Formula	Symmetry	System	measured	Theory	Remark	Result
orthorhombic Sm3Cu4Ge4	Immm, no. 71	-	-	r2SCAN meta-GGA	4f levels left out	theoretical band gap 0.00 eV
orthorhombic Ra2ZnP2	Ibam, no. 72	-	-	r2SCAN+rVV10	-	cell volume per atom 30.2 Å³ per atom
Pt/Co/Rh(111) under +1% strain	-	-	-	PBE	-	εd -2.64 eV; lowest swap energy with the first subsurface layer 0.75 eV; height of OH above the scaling line 0.32 eV; ORR overpotential 0.480 V; η_HER 0.07 V
Ba3Te2O9	P63/mmc	-	-	r2SCAN meta-GGA	-	theoretical band gap 3.61 eV
hexagonal PrPd2In	P63/mmc, no. 194	-	-	r2SCAN meta-GGA	-	heat of formation -0.83 eV per atom
monoclinic CaRhF5	C2/c, no. 15	-	-	PET-OMat, on slabs that it relaxed and DFT didn't	-	weighted surface energy of the Wulff shape (slabs relaxed by MLIP only) 0.48 J/m2; surface area contribution of the main facet family to the equilibrium morphology (slabs optimised with an ML potential alone) 67 %; flatness of the Wulff polyhedron from surface slabs optimised solely by an ML potential 1.63; Wulff shape elongation (slabs relaxed with an MLIP only) 1.03; Wulff shape sphericity from slabs relaxed only with a machine-learned potential 0.81
monoclinic CsYZn2Se4	C2/m, no. 12	-	-	r2SCAN+rVV10	-	heat of formation -1.39 eV per atom
orthorhombic V3SiN	Cmcm, no. 63	-	-	r2SCAN meta-GGA	-	mass per unit volume 5.76 g/cm3; formation energy ΔEcp relative to the most competing phases 31 meV/atom; atomisation energy per atom 5.60 eV per atom; density of states at the Fermi energy 0.54 per eV per atom
LiTl2InCl6	I4/m	(112) surface, against: GaAs	-	HSE06, with the vacuum from r2SCAN+rVV10	-	HSE06-calculated ionization energy (IE) 8.04 eV; E_vac − EC (HSE06) 3.84 eV
tetragonal LuPd	P4/nmm, no. 129	-	LuPd (Pm-3m): volume 20.04 Å³/atom (diffraction)	r2SCAN meta-GGA	-	cell volume per atom 21.6 Å³ per atom
cubic BaI2	Fm-3m, no. 225	-	BaI2 (C23, Pnma): density 5.15 g/cm³; BaI2 (Pnma): cohesive energy 3.55 eV per atom (heats of formation)	r2SCAN meta-GGA	-	mass per unit volume 4.51 g/cm3; formation energy ΔEcp relative to the most competing phases 10 meV/atom; atomisation energy per atom 3.60 eV per atom
trigonal Zr2Sb2S7	P-3m1, no. 164	neutral sulfur vacancy (V_S), S-rich chemical potentials	-	r2SCAN+rVV10	-	E_form 1.13 eV
tetragonal Zr8N5	P-4m2, no. 115	-	-	r2SCAN meta-GGA	-	net magnetization 0.00 μB/atom
triclinic Mo2O5Cl2	P-1, no. 2	-	-	r2SCAN+D4	-	net magnetization 0.00 μB/atom
orthorhombic ScRuSi	-	-	-	DFT (PBEsol)	-	mass per unit volume 6.15 g/cm3; density of states at the Fermi energy 0.84 per eV per atom
trigonal CaBe2As2	P-3m1, no. 164	-	-	r2SCAN meta-GGA	-	ion-clamped dielectric constant (r²SCAN) 9.11
ZnTe, doped with 10^17.25 cm⁻³ Li, grown at 600 °C with anion share 1	-	-	-	r2SCAN	an upper limit	log10 of the compensating charge concentration in cm⁻³ 12
trigonal SrPbTeO6	P312, no. 149	-	-	r2SCAN+rVV10	-	net magnetization 0.00 μB/atom
tetragonal Be9H4O7	I-4m2, no. 119	-	-	r2SCAN+rVV10	-	cell volume per atom 7.2 Å³ per atom
K2Na2Mg3H10	I4/mmm	-	-	DD-r2SCANH	-	difference between the lowest direct and fundamental band gaps (E_dir − Eg) in DD-r2SCANH 0.54 eV
Au on Pt(111)	-	-	-	PBE	-	lowest swap energy with the first subsurface layer 0.21 eV; height of OH above the scaling line 0.13 eV; ORR overpotential 0.723 V; dissolution potential (E_diss) 1.58 V
tetragonal KLiZnO2	I-4m2, no. 119	-	-	r2SCAN meta-GGA	-	mass per unit volume 3.62 g/cm3; atomisation energy per atom 3.60 eV per atom
cubic CoBe3Al2	P4332, no. 212	-	-	r2SCAN meta-GGA	-	heat of formation -0.25 eV per atom
tetragonal LaOI	P4/nmm, no. 129	-	-	r2SCAN+rVV10	-	net magnetization 0.00 μB/atom